Simulation summary

Hg5SeTe4 (I-4); PET-OMat-S+D3(BJ) (machine-learned potential); c44 19.97 GPa
CN4Ti4V (R3m); GFN1-xTB (tight binding); c44 108.7 GPa; ν (Hill average) 0.303; longitudinal sound speed in the polycrystalline material 8.080 km s⁻¹; transverse sound velocity v_t of the polycrystalline aggregate 4.298 km s⁻¹; elastic Debye temperature θ_D 692.9 K
BiSb3Se6 (R3m); DFT (LDA); c44 36.31 GPa
PbSrGe2O6 (P4/mmm); PBE+D3(BJ); c44 138.6 GPa
GeO8Zr3 (R-3m); SevenNet-0 (machine-learned potential); c44 143.4 GPa; ν (Hill average) 0.332; longitudinal sound speed in the polycrystalline material 7.263 km s⁻¹; transverse sound velocity v_t of the polycrystalline aggregate 3.646 km s⁻¹; elastic Debye temperature θ_D 548.5 K
Hg2Zn2S3Se (P3m1); DFT-PBEsol; c44 18.60 GPa; ν (Hill average) 0.352; longitudinal sound speed in the polycrystalline material 3.768 km s⁻¹; transverse sound velocity v_t of the polycrystalline aggregate 1.801 km s⁻¹; elastic Debye temperature θ_D 211.9 K
CuPPd (P-62m); PET-OMat-S (machine-learned potential); c44 6.44 GPa; ν (Hill average) 0.450; longitudinal sound speed in the polycrystalline material 4.484 km s⁻¹; transverse sound velocity v_t of the polycrystalline aggregate 1.352 km s⁻¹; elastic Debye temperature θ_D 191.6 K
Al6P5As (P3m1); PET-OMAD-S (machine-learned potential); c44 36.87 GPa
In4PbTe3 (I4/mcm); PET-OMAD-S (machine-learned potential); c44 15.46 GPa; ν (Hill average) 0.308; longitudinal sound speed in the polycrystalline material 2.642 km s⁻¹; transverse sound velocity v_t of the polycrystalline aggregate 1.392 km s⁻¹; elastic Debye temperature θ_D 150.3 K
Ge2InS5Sb (P3m1); rVV10; c44 19.21 GPa; ν (Hill average) 0.303
BrIK2 (P4/mmm); PET-MAD-S 1.6 (machine-learned potential); c44 11.06 GPa
Hg2S3Zn (P3m1), with the lattice vectors of Cd2ZnS3; MACE-MPA-0 (machine-learned potential); c44 14.43 GPa; ν (Hill average) 0.368; longitudinal sound speed in the polycrystalline material 3.549 km s⁻¹; transverse sound velocity v_t of the polycrystalline aggregate 1.621 km s⁻¹; elastic Debye temperature θ_D 188.0 K
Mg3MnO6Zn2 (P3m1); MACE-MPA-0 (machine-learned potential) (remark: not the ground state); c44 36.90 GPa
Cd2ZnS3 (P3m1); Stillinger-Weber (force field); c44 34.83 GPa; ν (Hill average) 0.269; longitudinal sound speed in the polycrystalline material 5.225 km s⁻¹; transverse sound velocity v_t of the polycrystalline aggregate 2.936 km s⁻¹; elastic Debye temperature θ_D 342.0 K
fcc Ir (Fm-3m); WC; c44 278.0 GPa; vs experiment: C44 = 270 GPa (0 K)
HfTa2CN2 (P-3m1); MACE-MPA-0 (machine-learned potential); c44 157.5 GPa
gallium monoarsenide (R-3m); CHGNet 0.3.0 (machine-learned potential); c44 2.14 GPa; ν (Hill average) 0.427; empirical-model Hv 1.107 GPa; longitudinal sound speed in the polycrystalline material 3.431 km s⁻¹; transverse sound velocity v_t of the polycrystalline aggregate 1.228 km s⁻¹; elastic Debye temperature θ_D 142.6 K; vs experiment: GaAs (F-43m): Poisson's ratio = 0.24, longitudinal speed of sound = 5.24 km/s, transverse speed of sound = 3.35 km/s (single crystal, 300 K, piezoelectrically active shear mode); GaAs (cubic, F-43m): Debye temperature = 344 K; GaAs (zinc blende, F-43m): microindentation hardness = 721 kgf/mm² (20 g load, PMT-3 microhardness tester)
Al3Co (R-3m); PET-OMat-S (machine-learned potential); c44 50.59 GPa; ν (Hill average) 0.287; longitudinal sound speed in the polycrystalline material 6.516 km s⁻¹; transverse sound velocity v_t of the polycrystalline aggregate 3.562 km s⁻¹; elastic Debye temperature θ_D 486.5 K
Al5Co3Ir2 (P-6m2); PET-OMat-S (machine-learned potential); c44 14.99 GPa; ν (Hill average) 0.352
bcc elemental chromium; AM05; c44 114.9 GPa; ν (Hill average) 0.296; longitudinal sound speed in the polycrystalline material 7.938 km s⁻¹; transverse sound velocity v_t of the polycrystalline aggregate 4.273 km s⁻¹; elastic Debye temperature θ_D 636.0 K; vs experiment: C44 = 99 GPa (bcc, 298 K), Poisson's ratio = 0.21 (293 K), longitudinal speed of sound = 6622 m/s (bcc, polycrystal), transverse speed of sound = 4.03 km/s (isotropic), Debye temperature = 630 K (bcc)
Co6NbW (P-6m2); PET-OMat-S (machine-learned potential); c44 109.1 GPa
PbSnSe2 (P4/mmm); PW91 (remark: doubtful); c44 17.83 GPa; ν (Hill average) 0.257; longitudinal sound speed in the polycrystalline material 3.555 km s⁻¹; transverse sound velocity v_t of the polycrystalline aggregate 2.034 km s⁻¹; elastic Debye temperature θ_D 219.3 K
BrILi2 (R3m); PET-OMat-S (machine-learned potential); c44 3.95 GPa
tungstia (P4/nmm); PET-OMAD-S (machine-learned potential); c44 58.01 GPa; ν (Hill average) 0.269; longitudinal sound speed in the polycrystalline material 6.580 km s⁻¹; transverse sound velocity v_t of the polycrystalline aggregate 3.702 km s⁻¹; elastic Debye temperature θ_D 509.9 K; vs experiment: WO3 (phase not stated): Debye temperature = 380 K (1 to 55 K, calorimetric, heat capacity)